Simulation summary

formula  space group  system  functional  remark  result  lab value
Ti6CoS2  P-62m  -  r2SCAN  -  calculated bandgap energy 0.0 eV  -
Ta7NbAu4  I4mm  -  PET-OMat-S (machine-learned potential)  -  formation energy from the elements -0.1 eV/atom  -
Gd2Sn2O7  C2/m  -  HSE06+BSE  -  refractive index at 589 nm including excitonic effects 1.895  -
Cd2Sn4Se5Te  P3m1  on the lattice of Pb2Sn4Se5Te  HSE06  -  calculated minimum direct band gap 0.792 eV  -
Hf4CoNi3Ge4  #121  +2% biaxial strain in the (001) plane  GAM  -  DOS near EF (about ±0.4 eV) 0.649 states/eV per atom  -
AgIn6Bi  #123  -  MACE-MPA-0 (machine-learned potential)  doubtful: it relaxed to a cell whose proportions differ from the given one's by over 8%  formation energy from the elements 0.0 eV/atom  -
Sr3Ru2O7  I4/mmm  +1% biaxial strain in the (110) plane  PBEsol  -  net spin moment 0.2 μB/atom  -
Bi-IV  -  -1% uniaxial strain along [010]  PBEsol  -  DOS near EF (about ±0.2 eV) 0.553 states/eV per atom; E_strain 0.497 meV/atom; uniaxial tensile stress (negative in compression) -0.451 GPa  -
ZrNbV2Ge2  P4mm  -  rSCAN  -  DOS near EF (about ±0.2 eV) 0.402 states/eV per atom  -
D022 NbAl3  #139  +1% biaxial strain in the (110) plane  r2SCAN  -  atomic volume 16 A^3/atom  -
Li4LuSc3Te8  #12  -  PET-OMat-S (machine-learned potential)  -  wavenumber of the lowest-lying optical phonon at the Brillouin zone centre (negative if imaginary) 48.18 cm^-1  -
ZnSiPSb  #9  -  MACE-MPA-0 (machine-learned potential)  -  GH 29.64 GPa; E_VRH 77.63 GPa; νH 0.310; longitudinal sound speed in the polycrystalline material 4.957 km/s; vt (polycrystal) 2.602 km/s; elastic Debye temperature θD 303.1 K  -
Sn2GeO3  #15  -  SevenNet-0 (machine-learned potential)  -  atomic volume 16 A^3/atom  -
Ag2MoBr6  #148  -  PBEsol+DMFT  -  max. long-lived d moment (PM state) 2.138 Bohr magnetons; largest instantaneous d-electron local moment 2.590 Bohr magnetons  -
RuZr2N  Immm  -  r2SCAN  -  formation energy from the elements -0.7 eV/atom  -
zinc-blende CdSe  -  -  AM05  -  atomic volume 29 A^3/atom  CdSe (P63mc): volume 28.05 Å³/atom (diffraction)